Compound, Symmetry, System, Functional, Result, experiment
α-PbBiVO₅, -, -, HSE06, theoretical Eg 4.05 eV, -
Hf₂NbC₃(130), "Immm, #71", -, r2SCAN, work function φ 3.55 eV, -
KLaSe2, R-3m, -, DD-r2SCANH with spin-orbit coupling, theoretical Eg 3.58 eV, -
LaPd3H6, R3, -, "r2SCAN, with independent particles", extinction coefficient k of the film at 248 nm 1.68; film refractive index at 248 nm 2.22, -
Ag2CdGeTe2Se2, C2, -, TASK, theoretical TASK lowest direct band gap minus fundamental band gap 0.00 eV, -
Y₂ZrO₅, "Pnma, #62", -, HSE06, "κph(300 K) along a from HSE06 Boltzmann transport calculations 5.46 W/(m K); κ_lat along the b axis at 300 K from the phonon Boltzmann equation in HSE06 7.22 W/(m K); κL,c (300 K, BTE, HSE06) 6.28 W/(m K); phonon MFP at 50% of cumulative κL at 300 K from the HSE06 Boltzmann transport equation 33.1 nm; orientation-averaged phonon thermal conductivity at 300 K excluding phonon-isotope scattering (BTE with the HSE06 hybrid functional) 6.35 W/(m K); relative contribution of four-phonon processes to the scattering of heat-carrying modes at 300 K, from the Boltzmann transport equation with HSE06 4.6 %", -
CuHg₂InSe₄, "Cm, #8", -, "HSE06 with spin-orbit coupling where it matters, at 300 K", valence-band DOS effective mass md* from HSE06 0.55 mₑ, -
Cu3TaTe2S2, Cmm2, -, r2SCAN, formation energy -0.52 eV/atom, -
K2ZnS2, Ibam, -, HSE06, theoretical Eg 3.74 eV, "band gap 3.9 eV (powder, diffuse reflectance)"
YInN₂, "Pmma, #51", -, "G0W0@r2SCAN, before the exciton", "theoretical Eg (G0W0, no excitonic correction) 1.34 eV", -
Zr₆AgIn, "Pm3̄, #200", -, r2SCAN with the coupling to phonons, linear specific heat coefficient at the r2SCAN level 28.12 mJ/(mol K²), -
YCu₂Si₂, "I4/mmm, #139", -, r2SCAN+rVV10, intermediate principal plasma energy normalized to the largest 1; flat-surface solar absorptance 46 %; visible light transmittance of a film 10 nm thick 28 %; −Re(ε)/Im(ε) at a wavelength of 633 nm 0.00; 633 nm reflectivity 53 %; reflectance contrast between polarisations at 633 nm 1 points, -
Au₅Sn₄Sb(101̄7), "R3̄m, #166", -, r2SCAN, surface energy per unit area 0.54 J/m2, -
Cu₂SiSe₃, "Cc, #9", temperature: 300, Boltzmann equation in PBEsol, "average lattice thermal conductivity at 300 K from the Boltzmann transport equation (PBEsol) 4.29 W/(m K); phonon thermal conductivity κph in the direction where it is lowest, from the Boltzmann equation with the PBEsol functional at 300 K 4.07 W/(m K); κL,max/κL,min at 300 K from the PBEsol phonon BTE 1.09; mean relative phonon linewidth at 300 K (BTE, PBEsol) 3.07 %", -
AcNiZn2, Cmcm, -, r2SCAN, shear modulus G 29 GPa; modulus of elasticity 78 GPa, -
SrScIO6, P312, -, an optimally tuned hybrid (PBE-based), tuned fraction of short-range exact exchange 28.0 %; quadratic spread of the Wannier function used to tune the functional 1.35 Å², -